First-principles data

- Cd3HgMn2Te6 in No. 156: LDA (remark: not the ground state) atomic volume 31.9 Å³/atom
- Sn2Si2CGe3 in No. 38, at a pressure of 4 GPa: HSE06 atomic volume 20.5 Å³/atom
- Ga6N5P in P31m: PET-MAD-S 1.6+D3(BJ) (machine-learned potential) atomic volume 12.5 Å³/atom
- In5AlP2As4 in No. 146: PBEsol+D3(BJ) atomic volume 25.4 Å³/atom
- CsVS2 in No. 15, -3% [010] uniaxial strain: SevenNet-l3i5 (machine-learned potential) atomic volume 31.6 Å³/atom
- Pd3Co2CuIn6 in R-3: r2SCAN atomic volume 18.9 Å³/atom
- RuPt3 in Pm-3m: PET-OMat-S (machine-learned potential) atomic volume 15.2 Å³/atom
- HfZr2Co3Zn3In3 in No. 44, ε_biax = +1.5% in the (001) plane: optB88-vdW atomic volume 16.6 Å³/atom
- Rb2InScS4 in No. 10: PBEsol atomic volume 24.2 Å³/atom
- Mo3Rh in No. 223: PBEsol atomic volume 15.0 Å³/atom
- Zn2GeSiAs4 in No. 121: MACE-MPA-0 (machine-learned potential) atomic volume 22.9 Å³/atom
- SiC in No. 44, ε_biax = +1.6% in the (100) plane: PET-OMat-S (machine-learned potential) atomic volume 11.3 Å³/atom [experiment: unstrained SiC (R3m): volume = 10.35 Å³/atom (diffraction)]